Simulation summary

a test of r²SCAN+U's magnetic order (no splitting calculated) gives manganite (MnO₂H) a HSE06 mean altermagnetic band splitting of 0.000 eV.
r²SCAN predicts that the (230) surface of Ag2CdGeS4 (Pmn21) (remark: perhaps lowered by a distortion) has a specific surface energy of 0.3 J/m^2.
r²SCAN+rVV10 gives Fe3CrC2O4F12 (Cm) a bulk modulus K of 73 GPa.
r²SCAN gives Al₇Si₈ (aluminum silicide) (P3̄) (spin polarisation off) a formation energy from the elements of 0.1 eV atom⁻¹.
r²SCAN gives Ti₅Ge (titanium germanide) (C2/m) (spin polarisation off) a formation energy from the elements of -0.3 eV atom⁻¹.
r²SCAN predicts that the (100) facet of FeSi (iron silicide) (P2₁/c) has an E_vac − EF of 5.0 eV.
r²SCAN+U gives MnCo₂SiO₆ (P2/c) a formation energy from the elements of -2.0 eV atom⁻¹.
r²SCAN predicts that Ag₂HfIrO₅ (silver hafnium iridium oxide) (P2₁) has a formation energy from the elements of -1.6 eV atom⁻¹.
r²SCAN+rVV10 predicts that Pb₃SnTe₄ (lead tin telluride) (P4/mmm) has a V/N of 34 Å3/atom.
r²SCAN+rVV10 gives Zn₂ZrS₄ (zinc zirconium sulfide) (Pnnm) a calculated band gap of 1.1 eV.
r²SCAN gives AgPtAuO₂ (silver platinum gold oxide) (P2/m) a mass per unit volume of 12.88 g/cc, an E_compound − E_competing phases of 44 meV per atom and a N(EF) of 0.26 per eV per atom.
r²SCAN gives Ca₂ZrO₄ (calcium zirconium oxide) (P2₁/c) a mass per unit volume of 3.96 g/cc, an E_compound − E_competing phases of 49 meV per atom and an E_coh per atom of 6.48 eV atom⁻¹.
r²SCAN+rVV10 gives HfLaSbO₆ (P2/c) a V/N of 13 Å3/atom.
r²SCAN gives Sr3ZrSe5 (Pnma) a formation energy from the elements of -2.0 eV atom⁻¹.
r²SCAN predicts that NbO₅P (P4/n) has a V/N of 12 Å3/atom. Measurements on it find a volume of 11.97 Å³/atom (diffraction).
r²SCAN gives Sc3NbN4 (P3m1) a mass per unit volume of 5.30 g/cc, an E_compound − E_competing phases of 52 meV per atom, an E_coh per atom of 6.68 eV atom⁻¹ and a N(EF) of 0.19 per eV per atom.